Calculated properties

C7H8ClNO6 (P-1) / HSE06 hybrid DFT / theoretical minimum direct energy gap: 4.63 eV / theoretical electronic band gap E<sub>g</sub> with SOC included: 4.61 eV
tetragonal Rb<sub>2</sub>SeBr<sub>4</sub> (No. 139) / HSE06 hybrid DFT / theoretical minimum direct energy gap: 2.91 eV / theoretical electronic band gap E<sub>g</sub> with SOC included: 2.83 eV
monoclinic YDy<sub>2</sub>Na<sub>3</sub>Te<sub>6</sub> (No. 12) / HSE06 hybrid DFT (remark: 4f levels left out) / theoretical minimum direct energy gap: 2.46 eV / theoretical electronic band gap E<sub>g</sub> with SOC included: 1.49 eV / theoretical minimum vertical band gap in the presence of SOC: 2.33 eV
rhombohedral PuLa<sub>3</sub>Cs<sub>3</sub>O<sub>8</sub> (No. 166) / HSE06 hybrid DFT / theoretical minimum direct energy gap: 3.17 eV
triclinic C<sub>17</sub>H<sub>13</sub>FO<sub>2</sub> (No. 2) / HSE06 hybrid DFT / theoretical minimum direct energy gap: 3.38 eV / theoretical electronic band gap E<sub>g</sub> with SOC included: 3.35 eV
BaCeO3 (Imma) / HSE06 hybrid DFT / theoretical minimum direct energy gap: 4.12 eV / theoretical electronic band gap E<sub>g</sub> with SOC included: 3.84 eV / theoretical minimum vertical band gap in the presence of SOC: 3.84 eV [experiment: BaCeO3 (Pnma): band gap 4.1 eV (optical absorption), optical gap 3.1 eV (powder, onset of absorption edge, air-annealed, optical transmission)]
monoclinic PaSc<sub>2</sub>K<sub>2</sub>S<sub>6</sub> (No. 12) / HSE06 hybrid DFT / theoretical minimum direct energy gap: 1.65 eV
tetragonal GaIn<sub>3</sub>Te<sub>4</sub> (No. 121) / HSE06 hybrid DFT / theoretical minimum direct energy gap: 0.13 eV / theoretical electronic band gap E<sub>g</sub> with SOC included: 0.13 eV / theoretical minimum vertical band gap in the presence of SOC: 0.13 eV
triclinic AgMnI<sub>4</sub>O<sub>12</sub> (No. 2) / HSE06 hybrid DFT / theoretical minimum direct energy gap: 3.24 eV / theoretical electronic band gap E<sub>g</sub> with SOC included: 3.23 eV
triclinic C<sub>26</sub>H<sub>28</sub>CoN<sub>6</sub>O<sub>8</sub> (No. 2) / HSE06 hybrid DFT / theoretical minimum direct energy gap: 3.31 eV
NaZnAsO4·2H2O (P-1) / HSE06 hybrid DFT / theoretical minimum direct energy gap: 5.33 eV / theoretical electronic band gap E<sub>g</sub> with SOC included: 5.28 eV
trigonal FeAcN<sub>2</sub> (No. 152) / r2SCAN meta-GGA / theoretical minimum direct energy gap: 1.56 eV / theoretical electronic band gap E<sub>g</sub> with SOC included: 1.37 eV
Ra2AmWO6 (Fm-3m) / HSE06 hybrid DFT / theoretical minimum direct energy gap: 0.34 eV
Yb2S3 (Pnma) / HSE06 hybrid DFT / theoretical minimum direct energy gap: 1.21 eV
rhombohedral PtK<sub>2</sub>Te<sub>3</sub>O<sub>12</sub> (No. 166) / r2SCAN meta-GGA / theoretical minimum direct energy gap: 1.70 eV / theoretical electronic band gap E<sub>g</sub> with SOC included: 1.56 eV
tetragonal Cu<sub>2</sub>Sm<sub>2</sub>Ba<sub>4</sub>O<sub>9</sub> (No. 118) / r²SCAN+U (remark: 4f levels left out) / theoretical minimum direct energy gap: 2.00 eV
tetragonal Ru<sub>2</sub>Cs<sub>3</sub>OCl<sub>10</sub> (No. 139) / HSE06 hybrid DFT / theoretical minimum direct energy gap: 1.48 eV
monoclinic RaNaPS<sub>4</sub> (No. 11) / r²SCAN+rVV10 / theoretical minimum direct energy gap: 2.76 eV / theoretical electronic band gap E<sub>g</sub> with SOC included: 2.71 eV
trigonal RbPmSe<sub>2</sub>O<sub>8</sub> (No. 147) / HSE06 hybrid DFT (remark: 4f levels left out) / theoretical minimum direct energy gap: 6.12 eV
monoclinic iodine dioxide (IO<sub>2</sub>) (No. 14) / r²SCAN+rVV10 / theoretical minimum direct energy gap: 2.15 eV / theoretical electronic band gap E<sub>g</sub> with SOC included: 1.77 eV
monoclinic V<sub>3</sub>TiO<sub>9</sub> (No. 9) / HSE06 hybrid DFT / theoretical minimum direct energy gap: 1.59 eV
orthorhombic Ti<sub>2</sub>K<sub>3</sub>Cl<sub>9</sub> (No. 36) / HSE06 hybrid DFT / theoretical minimum direct energy gap: 2.51 eV
orthorhombic RhSbSe (No. 29) / r2SCAN meta-GGA / theoretical minimum direct energy gap: 1.11 eV / theoretical electronic band gap E<sub>g</sub> with SOC included: 0.80 eV
elpasolite GaKRb<sub>2</sub>F<sub>6</sub> / HSE06 hybrid DFT / theoretical minimum direct energy gap: 8.46 eV / theoretical electronic band gap E<sub>g</sub> with SOC included: 8.45 eV